- W2MoSi6 in Fmmm, uniaxial [010] strain of +1.6%: DFT (PBE) DOS within ~0.2 eV of EF 0.102 states/eV per atom, E_strain 4.981 meV atom⁻¹, uniaxial stress σ (positive in tension) 7.248 GPa
- LiAuSb in F-43m, +3% uniaxial strain along [110], other dimensions held: PET-MAD-S 1.6 (machine-learned potential) E_strain 4.316 meV atom⁻¹, uniaxial stress σ (positive in tension) 2.088 GPa
- CaLaRu2O6 in Fm-3m: DFT (PBEsol) net magnetic moment μ 0.27 μB/atom
- CaRu2PAs in I4mm: MACE-MPA-0 (machine-learned potential) C44 28.97 GPa, Voigt-Reuss-Hill Poisson ratio ν_VRH 0.274, longitudinal sound speed in the polycrystalline material 4.926 km/s, aggregate shear-wave velocity VS 2.749 km/s, ΘD (elastic) 352.1 K
- FeIr3Sn4 in R3, +1.6% biaxial strain in the (0001) plane: RPBE (remark: not the ground state; doubtful: it includes the strain energy of another functional's geometry) E_strain -6.313 meV atom⁻¹
- CuInSe2 in P3m1: DFT (PBE) V/N 25.5 A^3/atom; vs experiment: CuInSe2 (I-42d): volume = 24.29 Å³/atom (diffraction)
- Zr3Mo3GaSn in R3, under 9 GPa pressure: DFT (PBEsol) DOS within ~0.2 eV of EF 1.060 states/eV per atom
- W3VGeSi7 in Imm2: DFT (PBE) (remark: doubtful: it includes the strain energy of another functional's geometry) enthalpy of formation -0.32 eV/atom
- Fe7PtPd6 in P4/mmm: EAM (force field) lowest zone-center optical phonon frequency (negative if imaginary) 34.18 cm⁻¹
- Tl2MnSiO5 in P4/nmm: PBE+U net magnetic moment μ 0.00 μB/atom
- defect chalcopyrite ZnGa2S4: AM05 conduction-band effective mass 0.23 mₑ
- O1-NiO2 in P-3m1, biaxially strained by +1.5% in the (0001) plane: DFT (LDA) (remark: doubtful) static dielectric constant ε0 17.2
- chalcopyrite AgAlTe2, biaxially strained by -0.8% in the (001) plane: HSE06@PBE calculated lowest direct bandgap 1.888 eV; vs experiment: unstrained AgAlTe2 (chalcopyrite, I-42d): band gap = 2.2 eV
- InP: PBE+D3(BJ) V/N 25.8 A^3/atom; vs experiment: volume = 25.27 Å³/atom (diffraction)
- In2ScAlO6 in I4/m, under 4 GPa pressure: DFT (r2SCAN) calculated lowest direct bandgap 1.009 eV
- Fe6TeSe5 in R3, under 4 GPa pressure: DFT (PBE) maximum local spin moment 2.643 μB
- Ni3Sn in Fm-3m: LAK (remark: doubtful: it includes the strain energy of another functional's geometry) enthalpy of formation 0.05 eV/atom; vs experiment: Ni3Sn (LT, P63/mmc): formation enthalpy = -93.8 kJ/mol, or -0.243 eV/atom (298 K)
- Cs2MoNaF6 in Fm-3m: DFT (PBE) cell length a 8.999 Å, crystal density 4.545 g/cm3, ⟨dNN⟩ 2.337 Å
- hcp Mg in P63/mmc, biaxially strained by +3% in the (10-10) plane: PET-OMAD-S (machine-learned potential) V/N 23.4 A^3/atom; vs experiment: unstrained Mg (P63/mmc): volume = 23.24 Å³/atom (diffraction)
- MgZnO2 in R3m: DFT (PBEsol) enthalpy of formation -2.09 eV/atom
- PbSnTe2 in P4/mmm, uniaxial [001] strain of +1.6%: vdW-DF-cx V/N 33.9 A^3/atom
- TiMoS5 in Pm, fixed HfMoS5 cell: DFT (PBE) ⟨dNN⟩ 2.254 Å, mean distance between the titanium site and the 6 closest atoms 2.444 Å
- alpha-Al2O3, under 12 GPa pressure: DFT (PBEsol) static dielectric constant ε0 9.2; vs experiment: Al2O3 (corundum, R-3c) at ambient pressure: static permittivity = 9 (298 K, at 60 Hz)
- RuNiGe in P63/mmc: DFT (PBE) DOS within ~0.2 eV of EF 0.832 states/eV per atom
- Ga2AlBAs4 in P3m1, uniaxial [1-100] strain of -1.5%: DFT (PBE) V/N 21.1 A^3/atom
- GeZrS3O in Amm2: DFT (LDA) (remark: doubtful: it includes the strain energy of another functional's geometry) enthalpy of formation -1.20 eV/atom
- ZnAl2 in P-3m1: DFT (PBE) (remark: doubtful: the k-mesh, or the interpolation on it, may be too coarse) unit-cell parameter c 6.991 Å, crystal density 4.100 g/cm3, maximum first-shell Zn–neighbour separation r_max 2.832 Å
- Co3Cu4Al in P3m1: SevenNet-0 (machine-learned potential) (remark: without LO-TO splitting) ω_max(Γ) 363 cm⁻¹
- SbBiSeTe2, freestanding sheet: DFT (PBE) cell length a 4.286 Å, ⟨dNN⟩ 3.037 Å, height difference Δz between the highest and lowest atoms 7.192 Å
- LiNbO3-type ZnTiO3 in R3c: DFT (PBEsol) calculated lowest direct bandgap 2.919 eV; vs experiment: ZnTiO3 (R-3): band gap = 3.1 eV
- Ti4Pt3CoSi8 in Pm: PET-OMat-S (machine-learned potential) lowest zone-center optical phonon frequency (negative if imaginary) 60.29 cm⁻¹
- In2GeSiO7 in Cm, uniaxial [100] strain of +0.75%: DFT (PBEsol) (remark: doubtful) directionally averaged hole effective mass (harmonic mean) 2.314 mₑ